DFT results

| crystal | space group | experimental value | functional | volume [A^3/atom] |
|---|---|---|---|---|
| ZrP2O6F2 | P-3m1 | - | r²SCAN+rVV10 | 13.4 |
| BaMn(CO3)2 | R-3, #148 | - | r²SCAN+U | 13.0 |
| CrN | P-6m2, #187 | CrN (Fm-3m): volume = 8.92 Å³/atom (diffraction) | r²SCAN | 8.5 |
| CsSmCdTe3 | Cmcm, #63 | volume = 37.87 Å³/atom (293 K, diffraction) | r²SCAN+rVV10 | 37.7 |